Simulation summary

cubic Mg$_{4}$O$_{8}$PbSi [F$\bar{4}$3m], +2% biaxial strain in the (111) plane by PBEsol → lattice constant a 8.519 Å, density 4.950 g/cm³, mean distance to the nearest neighbour 1.905 Å, shortest distance from Mg to its first shell of neighbours 2.003 Å, longest distance from Mg to its first shell of neighbours 2.236 Å, strain normal to the (111) plane -1.464 %
orthorhombic BTi [Pnma] by PET-MAD-S 1.6 (machine-learned potential) → volume 10.6 Å³/atom; vs observed: volume = 10.67 Å³/atom (diffraction)
orthorhombic AgCuMg [Imma] by PET-MAD-S 1.6 (machine-learned potential) → bulk modulus 84 GPa
orthorhombic NbSe$_{8}$W$_{3}$ [Imm2], -1.5% uniaxial strain along [001] by PBE+D3(BJ) → lattice constant a 3.328 Å, lattice constant b 25.37 Å, lattice constant c 5.659 Å, density 8.870 g/cm³, mean distance to the nearest neighbour 2.534 Å, shortest distance from W to its first shell of neighbours 2.523 Å
orthorhombic AsF$_{8}$Ta [Cmmm], at 1.5 GPa by optB88-vdW (remark: doubtful: the result may have an error that comes from the set-up or the analysis) → mean electron effective mass 1.68 m_e
orthorhombic ordered In$_{0.5}$Ga$_{0.5}$Se$_{0.25}$Te$_{0.75}$ [Fmm2], -3% biaxial strain in the (100) plane by r²SCAN (remark: doubtful: the gap is so narrow that the bands may be crossed or inverted) → calculated band gap 0.07 eV
trigonal S$_{4}$SnTi [P$\bar{3}$m1] by MACE-MPA-0+D3(BJ) (machine-learned potential) → volume 20.3 Å³/atom
tetragonal CdSe$_{2}$Sn [P4/mmm] by LDA (VWN)+SOC → density of states within about 0.2 eV of the Fermi level 0.203 states/eV per atom, mean Fermi velocity 7.193 10⁵ m/s